First-principles data

Al2NaS3I (space group Cm, #8), -2.25% biaxial strain in the (001) plane, other dimensions held
functional: HSE
theoretical direct gap Eg,dir: 3.498 eV

AlIn3Te4 (space group I422)
functional: LAK
remark: doubtful: it includes the strain energy of another functional's geometry
ΔH_mix relative to InTe (I4/mcm) and AlTe (I4/mcm): 128.1 meV/atom

Hf2CAs (space group P6_3/mmc, #194)
functional: r²SCAN
electron-phonon resistivity at 300 K: 33.8 μΩ cm

NiPtS4 (space group P2/m, #10)
functional: vdW-DF-cx
remark: doubtful: it relaxed to a cell whose proportions differ from the given one's by over 8%
formation enthalpy: -0.44 eV per atom

InAg2NaCl6 (space group R3, #146)
functional: vdW-DF3-opt2
formation enthalpy: -1.13 eV per atom

TiLi2TeO6 (space group Fm-3m, #225)
functional: DD-r2SCANH
theoretical electronic band gap: 4.30 eV
experiment: TiLi2TeO6 (Pnn2): band gap 3.67 eV

PdAl2 (space group Fm-3m), +3.6% biaxial strain in the (001) plane, other dimensions held
functional: MEAM (force field)
elastic strain energy: 25.23 meV/atom
average in-plane normal stress (+ tensile, − compressive): 6.548 GPa

ceria (CeO2) (space group Fm-3m)
functional: r²SCAN
ε(0): 28.5
experiment: static permittivity 22 (ceramic)

GaAgTi (space group P4/nmm, #129)
functional: GGA-PBEsol
DOS near EF (about ±0.2 eV): 0.672 states/eV per atom
G_VRH: 39.75 GPa
Hill-averaged Young's modulus: 107.5 GPa
single-crystal elastic constant C11: 195.1 GPa
single-crystal elastic constant C12: 61.98 GPa
single-crystal elastic constant C13: 104.2 GPa

ordered Hf0.5Zr0.5S0.75Se1.25 (space group P3m1, #156)
functional: TASK
directional harmonic mean hole mass ⟨1/mh*⟩⁻¹: 0.327 m₀

GaCo4Nb (space group F-43m, #216)
functional: PBEsol+SOC
DOS near EF (about ±0.2 eV): 1.155 states/eV per atom

scheelite SrWO4 (space group I41/a)
functional: r²SCAN
remark: doubtful: it includes the strain energy of another functional's geometry
formation enthalpy: -2.87 eV per atom
experiment: formation enthalpy -393 kcal/mol (298 K)